Computed values

hexagonal Al<sub>3</sub>As<sub>2</sub>P (No. 186); PET-OMat-S+D3(BJ) (machine-learned potential); elastic stiffness coefficient c<sub>44</sub>: 34.41 GPa; isotropic Poisson ratio (VRH): 0.274; Vickers hardness predicted by an empirical model: 6.258 GPa; polycrystalline P-wave velocity: 6.338 km s⁻¹; S-wave velocity of the polycrystalline material: 3.539 km s⁻¹; elastic Debye temperature θ<sub>D</sub>: 419.3 K
β-CSi, (001)-plane biaxial strain: +1.5%; PBEsol+D3 (remark: without LO-TO splitting); highest Γ-point phonon frequency: 797 1/cm; vs experiment: unstrained CSi (3C (zinc blende), F-43m): highest zone-centre phonon = 797.5 cm⁻¹ (292 K, FTIR reflectance)